Ta2WVC2 (#6)
functional: LDA
calculated electronic band gap: 0.00 eV

MgAgSn (#194)
functional: SOGGA
E_f: -0.13 eV per atom

antiperovskite Mn3SnN
functional: MS0
DOS near EF (about ±0.4 eV): 0.722 states/eV per atom
spin polarisation near the Fermi level: -60.27 %
highest spin moment of any atom: 3.420 μB
expt.: ordered moment 2.5 μB (powder, for Mn, 250 K, neutron diffraction)

ordered Sr0.5Ca0.5O (#141), +1.5% [110] uniaxial strain
functional: r2SCAN+D3(BJ)-ATM
remark: without LO-TO splitting
top zone-centre optical mode: 363 cm^-1

BaCu2InSn (#119)
functional: r2SCAN+SOC
E_f: -0.25 eV per atom

Al2S2IBr (#8), +1.2% shear, axes [010] and [100]
functional: rVV10
lowest zone-center optical phonon frequency (negative if imaginary): 36.78 cm^-1

YAl3O6 (#146), +0.75% [0001] uniaxial strain
functional: SCAN+rVV10
E_strain: 0.425 meV atom⁻¹
σ_uniaxial (tensile > 0): 2.205 GPa

BaSrGe2O6 (#225)
functional: r²SCAN
E_f: -2.36 eV per atom

KLi2SbS4 (#121)
functional: LDA
average high-frequency dielectric constant: 4.571
direction-averaged n(0): 2.138
extraordinary minus ordinary refractive index: -0.005

VAsO5 (P4/nmm)
functional: PET-OMat-S+D3(BJ) (machine-learned potential)
lowest zone-center optical phonon frequency (negative if imaginary): -113.9 cm^-1

Ga2Al2P3Sb (#156)
functional: PBEsol
remark: without LO-TO splitting
top zone-centre optical mode: 426 cm^-1

alpha-Co (#194), +1% [1-100] uniaxial strain
functional: mBEEF
cell volume per atom: 10.5 Å³ per atom
expt.: unstrained Co (P63/mmc): volume 11.07 Å³/atom (diffraction)

SrMg2Sb2O8 (#148)
functional: PBEsol
me*: 0.34 m₀

CsAgSn2O3 (#5)
functional: r²SCAN
remark: without LO-TO splitting
top zone-centre optical mode: 670 cm^-1

Mo3Ni (Pm-3n)
functional: PBEsol
ρ(300 K): 49.6 micro-ohm cm

Sr2RuGa (#160), 3 GPa
functional: PET-OMAD-S (machine-learned potential)
lowest zone-center optical phonon frequency (negative if imaginary): 77.34 cm^-1

MgP (I4/mmm)
functional: PBEsol
lowest zone-center optical phonon frequency (negative if imaginary): 91.50 cm^-1

HfAuAl (F-43m)
functional: PBEsol
GH: 63.08 GPa
Hill Young's modulus EH: 163.6 GPa
single-crystal elastic constant C11: 200.6 GPa
single-crystal elastic constant C12: 101.3 GPa
single-crystal elastic constant C44: 74.03 GPa

SnPbHgO2Cl2 (#8)
functional: PBEsol
lowest zone-center optical phonon frequency (negative if imaginary): 48.99 cm^-1
average high-frequency dielectric constant: 5.648
direction-averaged n(0): 2.377

ScAlN2 (P3m1), -0.8% biaxial strain in the (0001) plane
functional: HSE06
calculated smallest direct gap: 4.253 eV

Ga2AlP2As (#44), +3% biaxial strain parallel to (010), zero out-of-plane strain
functional: LDA
calculated electronic band gap: 1.03 eV

Rb2SCl6 (#225), -0.5% [111] uniaxial strain
functional: WC
calculated smallest direct gap: 2.345 eV

In4N2PSb (Cm)
functional: PBEsol
remark: without LO-TO splitting
top zone-centre optical mode: 495 cm^-1

CoNi2Ga (#123)
functional: PBEsol
K0: 207 GPa